[r²SCANh] KUS2 in R-3m: theoretical band gap = 0.71 eV
[DFT-HSE06] Na2BaHfSi2O8 in #147: theoretical band gap = 5.98 eV
[DFT-HSE06] K2VAsO5 in #6: theoretical band gap = 2.13 eV
[DFT-HSE06] Ac3BiSe3 in #161: theoretical band gap = 1.13 eV
[DFT-r2SCAN] La2NiPd in Amm2, no spin: theoretical band gap = 0.00 eV
[DD-r²SCANH] K2P4S11 in #5: theoretical band gap = 4.06 eV
[DFT-PBEsol] RbTl4S3 in I422: theoretical band gap = 0.42 eV
[r²SCANh] Lu2Hf2O7 pyrochlore: theoretical band gap = 4.07 eV
[r²SCAN+U] LiNiRuO4 in P2/c: theoretical band gap = 1.01 eV
[DFT-r2SCAN] NiCoO4 in #10: theoretical band gap = 0.54 eV
[DFT-HSE06] ThHfN3 in #64: theoretical band gap = 0.71 eV
[DFT-r2SCAN] CeThN3 in #12: theoretical band gap = 0.28 eV
[DFT-HSE06] BaSiOS2 in #4: theoretical band gap = 4.55 eV
[r²SCAN+rVV10] Sn3S13 in #11: theoretical band gap = 0.86 eV
[r²SCAN+rVV10] Cs2BaBr4 in #81: theoretical band gap = 4.85 eV
[DFT-HSE06] InBr in #221: theoretical band gap = 1.40 eV [observed: InBr (Cmcm): band gap 2.13 eV (single crystal, 2 K, wavelength-modulated absorption)]
[DFT-PBE] CsZn4As3 in #123: theoretical band gap = 0.00 eV
[HSE06+D3] W2O3I4 in C2/m: theoretical band gap = 0.34 eV
[r²SCAN0] Cs3LaBr6 in #146: theoretical band gap = 6.70 eV
[DFT-HSE06] Cs2PtF6 in #225: theoretical band gap = 5.14 eV
[HSE06 with spin-orbit coupling] Li2MgSnS4 in #14: theoretical band gap = 3.44 eV
[r²SCAN+rVV10] Na2CdSe2 in #115: theoretical band gap = 1.40 eV
[GW (G0W0 from r²SCAN)] cotunnite-type SnCl2: theoretical band gap = 4.76 eV [observed: band gap 3.9 eV]
[r²SCAN+U] LiCrVO4 in #74: theoretical band gap = 0.99 eV
[DFT-r2SCAN] K2MoO4 in #12: theoretical band gap = 4.78 eV
[DFT-r2SCAN] CsScP2O7 in P312: theoretical band gap = 5.10 eV
[DFT-HSE06] Sr3Ga2As4 in C2/c: theoretical band gap = 1.36 eV
[r²SCAN+rVV10] CaMn2N2 in #164: theoretical band gap = 0.32 eV
[DFT-HSE06] KNa2VO4 in #121: theoretical band gap = 5.55 eV
[r²SCAN0] BeCl2 in #217: theoretical band gap = 9.23 eV
[DFT-HSE06] TlLuSe2 in #166: theoretical band gap = 1.52 eV
[DFT-HSE06] K2NiSe2 in Immm: theoretical band gap = 1.98 eV